Computed values

According to DFT-HSE06, LuS4Ta in C2/c has a theoretical bandgap energy of 1.13 eV.

At the r²SCAN+D3(BJ) level, InSbSeTe2 in C2/m ([010] axis strained uniaxially by +2%) (remark: doubtful: the gap is so narrow that the bands may be crossed or inverted) shows a theoretical bandgap energy of 0.13 eV.

According to DD-RSH-CAM, ordered Na0.5Cs0.5CaCl3 in R3 (keeping the NaSr2CsCl6 lattice) has a theoretical bandgap energy of 8.61 eV.

According to DFT-HSE06, BiCa2Na2Sb in P4mm has a theoretical bandgap energy of 1.34 eV.

At the DFT (LDA) level, Br4K2Sn in C2/m shows a theoretical bandgap energy of 2.17 eV.

According to HISS, Ge6ScZr2 in P6/mmm has a theoretical bandgap energy of 0.00 eV.

According to DD-r²SCANH, MgTl2SiTe4 in I-42m (+1.5% uniaxial strain along [100]) has a theoretical bandgap energy of 1.45 eV.

According to DD-r²SCANH, Na3TaSSe3 in R3m has a theoretical bandgap energy of 5.69 eV.

According to DFT-PBEsol, Ge7Pd5 in I4mm has a theoretical bandgap energy of 0.00 eV.

At the DFT-HSE06 level, Br2I2In2Pb in C2/m shows a theoretical bandgap energy of 2.13 eV.

At the DFT-HSE06 level, Cr2S6V in P-31m shows a theoretical bandgap energy of 0.00 eV.

At the DFT-HSE06 level, N2SrTi in R-3m (remark: doubtful) shows a theoretical bandgap energy of 0.64 eV. Experiment gives N2SrTi (P4/nmm) a band gap of 1.63 eV (polycrystal, optical absorption edge).

At the DFT (LDA) level, WRu2Ni in I4/mmm (on the lattice of WCo2Ni) shows a theoretical bandgap energy of 0.00 eV.

According to DFT-PBEsol, ordered Cd0.2Zn0.8O in R3m (biaxially strained by +3% in the (0001) plane) has a theoretical bandgap energy of 0.19 eV.

At the LAK level, AlPSc2 in Cmcm shows a theoretical bandgap energy of 0.00 eV.

At the DFT-HSE06 level, CaO4Rb2Th in P2/m (biaxially strained by +1.2% in the (010) plane) shows a theoretical bandgap energy of 4.56 eV.